We ran DFT (LDA) on SrClBr (space group P4/nmm) and found that its cell volume per atom is 28.6 Å³/atom.

We ran r2SCAN-L on SrLaPdIn (space group F-43m) and found that its cell volume per atom is 28.7 Å³/atom.

When TaVMoRu (space group P4mm) (+0.5% (100) biaxial strain) is calculated with DFT-HSE06, the cell volume per atom is 15.0 Å³/atom.

We ran DFT-PBEsol on BaCu<sub>3</sub>O<sub>4</sub> (space group Cmmm) (uniaxially strained by +1.5% along [001]) and found that its cell volume per atom is 14.9 Å³/atom. Measurements on unstrained BaCu3O4 (Cmmm) find a volume of 14.80 Å³/atom (diffraction).

When RbCu<sub>3</sub>TeSe (space group P3m1) is calculated with WC, the cell volume per atom is 27.5 Å³/atom.

When NbPS (space group Immm) is calculated with optB88-vdW, the cell volume per atom is 16.7 Å³/atom. When it is measured, the volume is 16.08 Å³/atom (diffraction).

When NiCd<sub>3</sub>O<sub>4</sub> (space group Pmmm) is calculated with DFT-PBEsol, the cell volume per atom is 11.9 Å³/atom.

When LiPbSb (space group F-43m) is calculated with B3PW91, the cell volume per atom is 31.8 Å³/atom.

We ran PET-OMAD-S (machine-learned potential) on NaLiSrBr₄ (space group Cm) (under 1 GPa) and found that its cell volume per atom is 28.3 Å³/atom.

When RuNiRh (space group I4mm) is calculated with r2SCAN+rVV10, the cell volume per atom is 12.5 Å³/atom.

We ran BLYP on LaSe<sub>2</sub> (space group Immm) and found that its cell volume per atom is 32.1 Å³/atom.

When NiAg5 (space group Cmmm) (+1.5% biaxial strain in the (001) plane) is calculated with DFT-PBEsol, the cell volume per atom is 15.7 Å³/atom.

We ran MS-PBEl on TiAuZn<sub>2</sub> (space group P4/mmm) and found that its cell volume per atom is 15.5 Å³/atom.

When ScPd2Ga (space group P4/mmm) is calculated with HSE12, the cell volume per atom is 16.2 Å³/atom. Experiment gives ScPd2Ga (Fm-3m) a volume of 15.97 Å³/atom (diffraction).

When AlIn<sub>2</sub>Se<sub>2</sub>S<sub>2</sub> (space group C2/m) is calculated with DFT (LDA), the cell volume per atom is 21.1 Å³/atom.

We ran DFT-PBEsol on ThNBr (space group P4/nmm) and found that its cell volume per atom is 20.6 Å³/atom.

We ran DFT-PBEsol on Hf<sub>2</sub>ZrTi<sub>3</sub>N<sub>6</sub> (space group C2/m) (remark: doubtful: it relaxed to a cell whose proportions differ from the given one's by over 8%) and found that its cell volume per atom is 10.5 Å³/atom.

We ran DFT-PBEsol on AuCu<sub>2</sub>Zn (space group I-4m2) and found that its cell volume per atom is 13.3 Å³/atom.

We ran DFT-PBEsol on Zn<sub>2</sub>Ge (space group Fm-3m) and found that its cell volume per atom is 17.5 Å³/atom.

When K<sub>2</sub>O (space group Pnma) is calculated with DFT (LDA), the cell volume per atom is 18.1 Å³/atom. As measured, K2O (Fm-3m) has a volume of 22.22 Å³/atom (diffraction).

We ran MACE-MPA-0 (machine-learned potential) on V<sub>6</sub>AlGe (space group Pm-3) and found that its cell volume per atom is 13.5 Å³/atom.

We ran DFT-PBEsol on Sc6Sn2O (space group Fm-3m) and found that its cell volume per atom is 19.3 Å³/atom.

When CdIn<sub>2</sub>Se<sub>4</sub> (space group I4/m) is calculated with DFT-r2SCAN, the cell volume per atom is 29.6 Å³/atom.

When CuPd<sub>2</sub>Sn (space group Fm-3m) is calculated with PBEsol+D3(BJ)-ATM, the cell volume per atom is 14.7 Å³/atom.

We ran DFT-r2SCAN on ordered AlSb<sub>0.5</sub>As<sub>0.5</sub> (space group P-4m2) and found that its cell volume per atom is 26.0 Å³/atom.

We ran DFT-PBEsol on Hf<sub>2</sub>NbN<sub>3</sub> (space group Immm) and found that its cell volume per atom is 11.1 Å³/atom.

When ordered YTe<sub>0.5</sub>Se<sub>0.5</sub> (space group R3m) is calculated with DFT-r2SCAN, the cell volume per atom is 26.6 Å³/atom.

When PdPt2Sb2 (space group R-3m) (+2% uniaxial strain along [1-100]) is calculated with DFT-PBEsol, the cell volume per atom is 19.6 Å³/atom.

When ordered Ga<sub>2</sub>Se<sub>1.5</sub>Te<sub>1.5</sub> (space group Cm) is calculated with HSE06+D3, the cell volume per atom is 28.0 Å³/atom.

When TiAu<sub>3</sub>In<sub>2</sub> (space group P4/mmm) is calculated with DFT-PBEsol, the cell volume per atom is 18.5 Å³/atom.

When BaPbBO<sub>3</sub>Br (space group P3) (+1.2% (0001) biaxial strain) is calculated with MACE-MPA-0 (machine-learned potential), the cell volume per atom is 25.3 Å³/atom.

We ran HSEsol on Zr<sub>2</sub>TiNb<sub>6</sub> (space group Fmmm) (at p = 9 GPa) and found that its cell volume per atom is 17.4 Å³/atom.